formula  symmetry  system  theory  remark  result  experiment
SiO2  C222_1  +2.4% shear strain between [100] and [010]  HSE06  -  calculated minimum vertical band gap 7.518 eV  unstrained SiO2 (P42/mnm): optical gap = 8.75 eV (single crystal, 290 K, optical absorption threshold)
LaNiGe2Si  I4mm  -  optB88-vdW  -  ΔE_f -0.62 eV per atom  -
BaIrNiCu  R3m  -  PET-OMat-S (machine-learned potential)  -  Hill-averaged shear modulus G_H 28.48 GPa; Young's modulus E in the Hill approximation 75.81 GPa; elastic stiffness c11 188.0 GPa; elastic stiffness c12 76.32 GPa; elastic stiffness c13 25.54 GPa; elastic stiffness c33 97.71 GPa  -
LiYSTe  P3m1  -  MACE-MPA-0 (machine-learned potential)  -  lowest zone-center optical phonon frequency (negative if imaginary) 91.12 cm-1  -
PbGe2Si5  P3m1  -  HSE06  -  lowest zone-center optical phonon frequency (negative if imaginary) 38.67 cm-1  -
ordered CdS0.25Se0.75  Pm  +1.6% biaxial strain in the (001) plane, other dimensions held  PET-OMat-S (machine-learned potential)  without LO-TO splitting  highest phonon wavenumber at q = 0 (without LO–TO splitting) 233 cm-1  -
AuNi5Sn2  I4/mmm  -  r²SCAN  doubtful: the average over energy may be far from the value at the Fermi level itself, and can even change the other way  density of states within about 0.2 eV of the Fermi energy 0.504 states/eV per atom  -
LuIr2B2N  I4/mmm  -  r²SCAN  -  volume per atom 12.1 Å³ per atom  -